Computed values

We ran DFT (LDA) on rhombohedral zinc indium sulfide (compare: structure) and found that its V_LDA is 21.72 Å³/atom and its energy of formation ΔE_f (DFT-LDA) is -0.606 eV per atom. In the lab, it shows a volume of 22.65 Å³/atom (diffraction). We ran DFT (LDA) on YZr3N5 (space group Cm) (compare: mixture) and found that its V_LDA is 13.37 Å³/atom and its energy of formation ΔE_f (DFT-LDA) is -1.913 eV per atom. When Ba5Ta2O10 (space group C2) (compare: mixture) is calculated with DFT (LDA), the V_LDA is 15.50 Å³/atom and the energy of formation ΔE_f (DFT-LDA) is -3.245 eV per atom. We ran DFT (LDA) on monoclinic Ba2InPd2 (space group C2/c, no. 15) (compare: mixture) and found that its V_LDA is 25.86 Å³/atom and its energy of formation ΔE_f (DFT-LDA) is -0.622 eV per atom. We ran DFT (LDA) on TiNiGe (space group Pnma) (compare: structure) and found that its V_LDA is 13.10 Å³/atom and its energy of formation ΔE_f (DFT-LDA) is -0.767 eV per atom.